Crystal & Symmetry & System & Functional & Remark & Result & measured \\
\hline
tetragonal zirconium trialuminide & - & zirconium-site tantalum, with 12.5% tantalum & PBE & - & mean density of states in a window of roughly ±0.4 eV centred on E$_F$ 0.283 states/eV per atom & - \\
(11$\bar{2}$0) ordered In$_{0.4}$Ga$_{0.6}$P surface & R3m & 5.9 Å slab & rSCAN & - & E$_{vac}$ − E$_{VBM}$ 5.6 eV & - \\
ordered Sn$_{0.25}$Ge$_{0.75}$S & - & two-dimensional (2D) nanosheet & rSCAN & doubtful: it relaxed to a cell whose proportions differ from the given one's by over 8% & E$_{vac}$ − E$_{VBM}$ 5.4 eV & - \\
cadmium selenide & - & (110)-oriented film, approx. thickness 13 Å, S instead of the outermost Se & PBE & - & electron affinity (EA) 4.7 eV & - \\
Hf$_2$VSe$_6$ & C2/m & two-dimensional (2D) nanosheet, 1L & PBE+D3(BJ) & - & net magnetic moment μ 0.1 Bohr magnetons per atom & - \\
LaNiBN & P4/nmm & (100) surface, 7.4 Å film & PBE & doubtful: it includes the strain energy of another functional's geometry & E$_{surf}$ 1.5 J m-2 & - \\
2H-tungsten diselenide & P6$_3$/mmc & neutral interstitial oxygen, tungsten-rich, 24 atoms/cell & PBE+D3(BJ) & - & formation energy -0.1 eV & - \\
tungsten mononitride & P6$_3$mc & - & LDA & doubtful: it includes the strain energy of another functional's geometry & formation enthalpy -0.4 eV atom⁻¹ & WN (phase not stated): formation enthalpy = -24 kJ/mol, or -0.124 eV/atom \\
Bi2Sb2SeTe5 & P2/m & - & PET-OMat-S+D3(BJ) (machine-learned potential) & - & arithmetic mean of the Voigt and Reuss shear moduli 17.22 GPa; E$_{Hill}$ 45.07 GPa; Poisson's ratio (Hill) 0.309 & - \\
zincblende boron phosphide & F$\bar{4}$3m & - & GFN1-xTB (tight binding) & - & bulk modulus B$_0$ 163 GPa & bulk modulus = 165 GPa (cubic) \\
ZrSn2GeSi2N8 & Pm & - & PET-OMat-S (machine-learned potential) & - & bulk modulus B$_0$ 129 GPa & - \\
Bi2SSeTe & R3m & two-dimensional (2D) nanosheet, 3-layer-thick film & PBE+D3(BJ) & doubtful & electron affinity (EA) 5.6 eV & - \\
ordered Sn$_{0.75}$Ge$_{0.25}$ & P$\bar{4}$m2 & - & SevenNet-l3i5 (machine-learned potential) & - & V/N 33 A^3/atom & - \\
CoCuAl2 & P4/mmm & (110) surface, 12.2 Å film & PBEsol & - & net magnetic moment μ 0.1 Bohr magnetons per atom & - \\
Li1 N1 O2 & Imm2, #44 & - & PBEsol & - & cell length a 3.176 Å; cell length b 5.074 Å; c lattice constant 4.999 Å; theoretical density 2.183 g/cm^3; mean nearest-neighbour distance 1.502 Å; mean separation ⟨d⟩ between lithium and its 7 closest neighbors 2.247 Å & - \\
(001) rutile-type manganese(II) fluoride surface & - & 6.6 Å slab & PBEsol+U & not the ground state & highest spin moment of any atom 4.759 μ_B & - \\
ordered GeS$_{0.5}$Se$_{0.5}$ & P2$_1$/m & - & r2SCAN+rVV10+SOC & - & calculated bandgap 1.3 eV & GeS0.5Se0.5 (alloy, Pnma): band gap = 1.38 eV (polarised absorption and photoreflectance) \\
ordered AlP$_{0.5}$Sb$_{0.5}$ & R3m & antimony-site tin, 1 out of 7 & PBE & - & ΔE$_{sub}$ 1.2 eV & - \\
face-centered cubic platinum & - & - & revPBE & - & mean density of states in a window of roughly ±0.2 eV centred on E$_F$ 1.840 states/eV per atom; average band velocity magnitude at E$_F$ 4.205 10⁵ m/s & - \\
(100) tantalum pentoxide surface & Pmmn & 3.8 Å slab & HSE06@PBE & - & E$_{vac}$ − E$_{VBM}$ 7.9 eV & - \\
RuNiGeSi & Pmn21 & (010) surface, 16.5 Å film & SevenNet-l3i5 (machine-learned potential) & - & E$_{surf}$ 1.7 J m-2 & - \\
(11$\bar{2}$0) Hg$_3$Zn$_2$Se$_2$Te$_3$ surface & R3m & 8.9 Å slab & LDA & doubtful: it includes the strain energy of another functional's geometry & E$_{surf}$ 0.4 J m-2 & - \\
(100) titanium orthosilicate surface & C2/m & 8.9 Å slab & PBEsol & - & calculated bandgap 1.5 eV & - \\
ordered NaBr$_{0.5}$Cl$_{0.5}$ & P4/mmm & neutral interstitial lithium, relative to the pure elements, supercell of 32 atoms & PBE+D4 & doubtful: it includes the strain energy of another functional's geometry & formation energy 1.6 eV & - \\